Computed values

formula; symmetry; theory; volume [Å3/atom]; experiment
Li₂FeGaO₄; Pc, No. 7; r²SCAN; 10.9; -
SrAg; P63/mmc; r2SCAN+rVV10; 35.9; SrAg (Pnma): volume = 31.59 Å³/atom (diffraction)
HfZrTi₂P₂; I4mm, No. 107; r²SCAN; 16.2; -
Zr₃B₄; Immm, No. 71; r²SCAN; 12.1; -
Sr3Co2O6; R-3c; r2SCAN+rVV10; 12.4; -
Cd4ZnS5; I-4; r2SCAN+rVV10; 23.7; -
Zr4PdGa; P4/mcc; r²SCAN; 20.3; -
HoFe₃Ge₂; P6₃/mmc, No. 194; r²SCAN; 15.7; -
Lu₂Te₄O₁₁; C2/c, No. 15; HSE06; 14.3; volume = 13.98 Å³/atom (293 K, diffraction)
CaCu5-type NdPt₅; -; r²SCAN; 18.4; volume = 18.12 Å³/atom (diffraction)
CaNiF₆; R-3, No. 148; r²SCAN; 12.8; -
Hg₇Cd₂₄InSe₃₂; P-43m, No. 215; r2SCAN+rVV10; 28.7; -
tetragonal chromium monoboride; I4₁/amd, No. 141; r²SCAN; 8.2; CrB (Cmcm): volume = 8.50 Å³/atom (diffraction)
4H-tin disulfide; -; r2SCAN+rVV10; 23.1; -
TaCoGe; Pnma, No. 62; r²SCAN; 13.8; -
Zr₃O₂; R-3c, No. 167; PBEsol; 14.0; -